Computed values

Crystal, Symmetry, Case, Method, Remark, Result, experimental value
YScAlN3, C2/m, -, PBE, -, calculated VBM–CBM gap 0.30 eV, -
Co₄SnP, P-6m2, -, RPBE, -, electronic DOS in a window of about ±0.2 eV centered on the Fermi energy 1.041 states/eV per atom; spin polarization ratio near the Fermi energy -19.00 %; largest single-site spin moment (m_max) 0.727 Bohr magnetons, -
PdNi, R-3m, -, TPSS, -, electronic DOS in a window of about ±0.2 eV centered on the Fermi energy 1.331 states/eV per atom; average vF 3.120 10⁵ m/s; spin polarization ratio near the Fermi energy -74.97 %; largest single-site spin moment (m_max) 0.822 Bohr magnetons, -
LiLaTi2O6, P4/mmm, -, r²SCAN, -, calculated VBM–CBM gap 2.46 eV, -
pyrite-type RuS2, Pa-3, -4.5% uniaxial strain along [111], r²SCAN, -, harmonic mean of the directional hole effective masses 1.028 m0, -
Mg2ReB6, P6/mmm, -, PET-OMat-S (machine-learned potential), -, Voigt–Reuss–Hill shear modulus 138.7 GPa; Hill Young's modulus EH 332.7 GPa; elastic stiffness c11 497.9 GPa; elastic stiffness c12 103.5 GPa; elastic stiffness c13 38.37 GPa; elastic stiffness c33 344.6 GPa, -
Sn₆C₅Ge, P3m1, -, SevenNet-0 (machine-learned potential), doubtful: it includes the strain energy of another functional's geometry, heat of formation 0.75 eV atom⁻¹, -
SrCaCu₂O₄, I4/mmm, +1% equibiaxial strain in (001), PW91, -, V/N 13.1 Å^3/atom, -
GeSi₃O₈, P2/m, -, rigid-ion Morse (force field), -, V/N 8.6 Å^3/atom, -
CrTaN2, P4/mmm, spins alternating (110) planes, WC, -, calculated VBM–CBM gap 0.00 eV, -
MgCd₂ZnO₄, Pmmm, at p = 3 GPa, PBE, -, V/N 11.8 Å^3/atom, -
Li2ZrN2, P-3m1, +1.5% uniaxial strain along [11-20], PBEsol, without LO-TO splitting, ω_max(Γ) 622 cm-1, -
W3Nb, Pm-3m, -, PET-OMAD-S (machine-learned potential), doubtful: the cell is unstable against strain in DFT, elastic stiffness c11 58.30 GPa; elastic stiffness c12 345.4 GPa; elastic stiffness c44 -71.78 GPa, -
Ni, -, -, PBE, -, a 3.516 Å; crystal density 8.966 g/cm³; mean nearest-neighbour distance 2.487 Å, "a = 3.517 Å (fcc), density 8.9 g/cm³ (cubic, 293 K)"
BaSr2Zr3O9, P4/mmm, on the lattice of BaSr2Ti3O9, PBEsol, -, mean nearest-neighbour distance 2.117 Å; average distance from the Zr site to its 6 nearest neighbors 1.963 Å, -
perovskite KMgF3, Pm-3m, -, PBEsol, -, V/N 12.7 Å^3/atom, volume 12.67 Å³/atom (diffraction)
cubic BaTiO3, Pm-3m, +1.2% biaxial strain in the (111) plane, PBE, -, calculated VBM–CBM gap 1.65 eV, "unstrained BaTiO3 (Pm-3m): band gap 3.41 eV (thermal gap from high-temperature equilibrium conductivity (above 600 C), conductivity minimum vs PO2)"
γ-Fe2SiO4, Fd-3m, on the lattice of Co2SiO4, PBE, -, electronic DOS in a window of about ±0.4 eV centered on the Fermi energy 0.402 states/eV per atom; spin polarization ratio near the Fermi energy -99.92 %; largest single-site spin moment (m_max) 3.421 Bohr magnetons, "unstrained Fe2SiO4 (Pnma): ordered moment 4.4 μB (single crystal, for Fe, single-crystal neutron diffraction)"
Ni₈As₆BiSb, Fmm2, +3% [001] uniaxial strain, PBE, -, V/N 15.8 Å^3/atom, -
Al₂Au, I4/mcm, +0.75% equibiaxial strain in (110), EAM (force field), -, V/N 18.7 Å^3/atom, unstrained Al2Au (Fm-3m): volume 18.00 Å³/atom (diffraction)
TiV₂NbO₈, Cmm2, -, LAK, doubtful: it includes the strain energy of another functional's geometry, heat of formation -3.02 eV atom⁻¹, -
TiN, -, -, PW91, without LO-TO splitting, ω_max(Γ) 506 cm-1, -
Hf₃Ti₃C₄, P3m1, at p = 12 GPa, WC, -, electronic DOS in a window of about ±0.2 eV centered on the Fermi energy 0.406 states/eV per atom, -
InAlP₂, R-3m, -, PBE, -, electronic DOS in a window of about ±0.2 eV centered on the Fermi energy 0.465 states/eV per atom; average vF 5.786 10⁵ m/s, -
CdHg₂Te₃, P3m1, -, r²SCAN, -, V/N 35.4 Å^3/atom, -
P, Cmce, +2.4% equibiaxial strain in (010), PBE+D3(BJ), -, a 3.407 Å; unit-cell edge length b 10.15 Å; unit cell dimension c 4.264 Å; crystal density 2.789 g/cm³; mean nearest-neighbour distance 2.249 Å; distance from phosphorus to the closest atom in its first coordination shell 2.249 Å, "P (orthorhombic black phosphorus (A17), Cmce): a = 3.316, b = 10.484, c = 4.379 Å (Cmce setting, X-ray diffraction, on the paper's own axes); unstrained P (black, orthorhombic, Cmce): density 2.69 g/cm³ (295 K)"
HfTaCSn, Pmm2, -, optB88-vdW, -, electronic DOS in a window of about ±0.2 eV centered on the Fermi energy 0.662 states/eV per atom; average vF 3.164 10⁵ m/s, -
LiNbO3-type LiTaO₃, -, +2.25% equibiaxial strain in (0001), PET-MAD-S 1.6+D3(BJ) (machine-learned potential), -, V/N 10.7 Å^3/atom, unstrained LiTaO3 (R3c): volume 10.56 Å³/atom (diffraction)
GaAlSb₂, R3m, -, r²SCAN+rVV10, -, calculated VBM–CBM gap 0.65 eV, -
Zn₃InScO₆, R3m, -, MACE-MPA-0 (machine-learned potential), -, compression modulus 129 GPa, -
Cd₈Se₇Te, C2/m, -, PBEsol, -, V/N 22.8 Å^3/atom, -
Sc₆AlN₇, C2/m, -, SevenNet-0 (machine-learned potential), -, V/N 11.0 Å^3/atom, -